When orthorhombic AlYO3 (uniaxial [100] strain of -1.2%) is calculated with rMS-RPBEl, the calculated band gap is 5.99 eV.
When Rh6TaW in #187 is calculated with HSE12, the calculated band gap is 0.00 eV.
We ran B3LYP on HfSiC2 in Pmc21 (-3.6% biaxial strain in the (001) plane, other dimensions held) and found that its calculated band gap is 1.18 eV.
We ran GGA-PBEsol on Na2KRbSe2 in #99 and found that its calculated band gap is 1.95 eV.
We ran HSE on Li5Na3Te4 in #215 and found that its calculated band gap is 3.45 eV.
When ScYGe2 in #6 is calculated with HSE, the calculated band gap is 0.00 eV.
We ran DD-r2SCANH on ZnN6 in #14 (uniaxial [010] strain of -1.5%) and found that its calculated band gap is 6.61 eV.
We ran HSE on GaAgGe5 in #123 and found that its calculated band gap is 0.00 eV.
When Nb2CuS5O in #1 (uniaxial [010] strain of +1.5%) is calculated with HSE12s, the calculated band gap is 0.00 eV.
When TiTa2WN4 in P3m1 is calculated with LDA (VWN), the calculated band gap is 0.00 eV.
We ran DD-RSH-CAM on Ti3La4O12 in #148 (under biaxial strain of +2.25% in the (0001) plane) and found that its calculated band gap is 5.38 eV. When Ti3La4O12 (R-3) is measured, the optical gap is 3.9 eV (at an unstated temperature, from a diffuse-reflectance Tauc plot, on a powder).
We ran HSE on RuNbSi in #187 (under biaxial strain of +3% in the (10-10) plane) and found that its calculated band gap is 0.00 eV. As measured, unstrained RuNbSi (TiFeSi type, oI36, Ima2) has a band gap of 0 eV (a metal, no gap).
We ran HSE on Ba2Ca2SiGeS8 in Pm and found that its calculated band gap is 3.61 eV.
When AlZnV4C2 in #187 (cell parameters taken from V4AuAlC2) is calculated with HSE, the calculated band gap is 0.00 eV.
When SiGe in #69 (biaxially strained by -1.5% in the (001) plane, cell otherwise fixed) is calculated with r2SCAN+rVV10 (remark: doubtful: the gap is so narrow that the bands may be crossed or inverted), the calculated band gap is 0.04 eV. Experiment gives Si0.5Ge0.5 (alloy, amorphous) an optical gap of 1.43 eV (film, hydrogenated a-Si,Ge:H, about 50 at.% Ge, magnetron sputtered, Tauc plot).
When RhAgF4 in #65 is calculated with r2SCAN+D3(BJ), the calculated band gap is 1.14 eV.